Computed values

TlInP2Se6 (space group P-1)
functional: r2SCAN+rVV10
mean atomic volume: 26.6 Å³ per atom
experimental value: volume 26.06 Å³/atom (175 K, diffraction)

Ba₃H₄Cl (space group R3)
functional: r2SCAN+rVV10
mean atomic volume: 22.9 Å³ per atom

MoNb₂TaS₂ (space group P4mm)
functional: r2SCAN+rVV10
mean atomic volume: 16.7 Å³ per atom

GaFe₄LiO₈ (space group R3m)
functional: r2SCAN meta-GGA
mean atomic volume: 10.2 Å³ per atom